MnGe2 (No. 12) | PET-OMat-S (machine-learned potential) | volume 14.9 Å³/atom
SPF3 (Pnma) | SevenNet-0+D3(BJ) (machine-learned potential) (remark: doubtful: it relaxed to a cell whose proportions differ from the given one's by over 8%) | G_H 6.02 GPa | Hill-averaged Young's modulus 15.41 GPa | Poisson's ratio (Hill) 0.280
V2CuGa (Ama2) | r²SCAN | unit-cell parameter a 4.474 Å | unit-cell parameter b 6.831 Å | unit-cell parameter c 6.942 Å | theoretical density 7.362 g cm⁻³ | average nearest-neighbor distance ⟨d_NN⟩ 2.390 Å
Pt3Ni2 (No. 2), ferromagnetic | r²SCAN | heat of formation -0.09 eV per atom
N3Cl (No. 36), at 2 gigapascals | rev-vdW-DF2 | volume 14.7 Å³/atom
Li4ZrS4 (No. 121) | GGA-PBEsol | bulk elastic modulus 27 GPa
NaCaScF6 (No. 143) | LDA | theoretical E_g (direct) 6.337 eV
Mg3CdAg2 (P4/mmm) | LDA | theoretical energy gap 0.00 eV
CdIrF6 (No. 148), keeping the HgIrF6 lattice | LDA (remark: doubtful: the smearing may have much effect on the result) | maximum spin magnetic moment on a single atom 0.559 μB
WPd3 (No. 123) | BEEF-vdW | volume 15.7 Å³/atom
GaAlO3 (No. 160) | SCAN | volume 9.5 Å³/atom
C10H12Cl2AgN4O2 (No. 2) | HSE06+D3(BJ) (remark: doubtful: a missing or small moment may come from starting with too little spin, or none) | theoretical energy gap 0.00 eV
Rb2PdH6 (Fm-3m) | PET-OMat-S+D3(BJ) (machine-learned potential) | lowest Γ-point phonon frequency excluding acoustic modes (imaginary reported as negative) 77.51 cm^-1
Ti3NbAlCo (No. 38) | PET-OMat-S (machine-learned potential) | heat of formation -0.20 eV per atom
Ti2Ir2Co2MgGa (P-4m2) | PET-OMat-S (machine-learned potential) | G_H 66.78 GPa | Hill-averaged Young's modulus 178.3 GPa | elastic constant C11 291.3 GPa | elastic constant C12 92.94 GPa | elastic constant C13 156.8 GPa | elastic constant C33 226.7 GPa
MoS2 (No. 187), at 2 gigapascals | AK13 | energy at which optical absorption first reaches 10 per micrometre 1.854 eV | spectral reflectance at 589 nm 40.46 % | refractive index at a wavelength of 589 nm 4.364 | k (589 nm) 0.738 | refractive index at a wavelength of 193 nm 1.379 | k (193 nm) 2.377; vs observed: MoS2 (molybdenite, P63/mmc) at ambient pressure: refractive index = 4.7 (at 589.3 nm)
Ru5Mn3 (No. 139) | MACE-MPA-0 (machine-learned potential) (remark: not the ground state) | heat of formation 0.06 eV per atom
PtTl2F6 (No. 164), [1-100] axis strained uniaxially by +3% | HSE06 | energy at which optical absorption first reaches 10 per micrometre 4.085 eV | spectral reflectance at 589 nm 9.544 % | refractive index at a wavelength of 589 nm 1.894 | k (589 nm) 0.000 | refractive index at a wavelength of 193 nm 2.213 | k (193 nm) 0.065
Cr2GaC MAX phase (No. 194), [0001] axis strained uniaxially by +3% | GGA-PBEsol | volume 10.9 Å³/atom
Zn2In2As2SeS (Pm), +2.25% shear strain between [100] and [010] | r²SCAN | energy at which optical absorption first reaches 10 per micrometre 2.396 eV | spectral reflectance at 589 nm 28.52 % | refractive index at a wavelength of 589 nm 3.271 | k (589 nm) 0.253 | refractive index at a wavelength of 193 nm 1.740 | k (193 nm) 2.200
In4NPSb2 (P3m1) | PET-MAD-S 1.6 (machine-learned potential) | lowest Γ-point phonon frequency excluding acoustic modes (imaginary reported as negative) 26.59 cm^-1
MoP (P63/mmc) | LDA | theoretical energy gap 0.00 eV; vs observed: MoP (P-6m2): band gap = 0 eV (a metal, no gap)
delafossite LaCuO2, under biaxial strain of +3% in the (11-20) plane | PET-MAD-S 1.6+D3(BJ) (machine-learned potential) | strain energy per atom 18.03 meV atom⁻¹ | mean in-plane stress σ_∥ (positive = tensile) 5.257 GPa
SrCu2GeS4 (No. 121) | PBEsol+D3 (remark: doubtful: it includes the strain energy of another functional's geometry) | heat of formation -0.86 eV per atom